First-principles data

ordered Ga₀.₇₅Al₀.₂₅N (space group P-43m, cubic) was studied in HSE06@PBE, where its theoretical band gap equals 3.84 eV. When Ga0.75Al0.25N (alloy, amorphous) is measured, the optical gap is 4.1 eV (film, from transmission cutoff near 300 nm, UV-visible transmission). Within PBEsol, Na₃Hg (space group Fm-3m, cubic) (remark: without LO-TO splitting) is found to have a top optical phonon of 144 cm⁻¹. Within PBE, Zn3InGaO6 (space group R3m) (+3% uniaxial strain along [0001]) is found to have a volume of 12.5 Å³ per atom. Within PBEsol, PtPd2 (space group P-3m1) is found to have a density of states within about 0.2 eV of the Fermi level of 1.949 states/eV per atom and a mean Fermi velocity of 3.111 10⁵ m/s. HfMoWTiO₈ (space group Pmmm, orthorhombic) (+1% equibiaxial strain in (100)) was studied in PBE, where its net moment equals 0.20 μB per atom. Within PBE, NiSnNb₂O₈ (space group C2/m, monoclinic) is found to have a largest spin moment on one atom of 1.577 μB. anatase-type ZrO₂ (space group I4₁/amd, tetragonal) was studied in PBE, where its volume equals 14.7 Å³ per atom. As measured, ZrO2 (P21/c) has a volume of 11.72 Å³/atom (diffraction). Cs2Pb2Br3I3 (space group Cmmm) (-0.75% biaxial strain in the (010) plane) was studied in PBEsol, where its lattice constant a equals 12.12 Å, its lattice constant b equals 12.62 Å, its lattice constant c equals 5.792 Å, its density equals 4.879 g/cm³, its mean distance to the nearest neighbour equals 3.150 Å and its shortest distance from Br to its first shell of neighbours equals 2.919 Å. Within PBEsol, KY2CuS4 (space group Cmcm) (-0.5% biaxial strain in the (001) plane) is found to have a mean electron mass of 0.71 electron masses. Within PBE, TbN (space group Fm-3m) (+1.6% uniaxial strain along [111]) is found to have a lattice constant a of 4.925 Å, a density of 9.618 g/cm³, a mean distance to the nearest neighbour of 2.462 Å, a shortest distance from Tb to its first shell of neighbours of 2.462 Å, a longest distance from Tb to its first shell of neighbours of 2.462 Å and a mean transverse strain of -0.294 %. In the lab, unstrained TbN (Fm-3m) shows a = 4.922 Å (powder) and a density of 9.566 g/cm³ (X-ray). SiTeO₄ (space group Cmmm, orthorhombic) was studied in PBE, where its mean electron mass equals 0.99 electron masses. Within LDA, a sheet of Re2SSe3 (on the lattice of W2SSe3) is found to have a density of states within about 0.2 eV of the Fermi level of 0.348 states/eV per atom.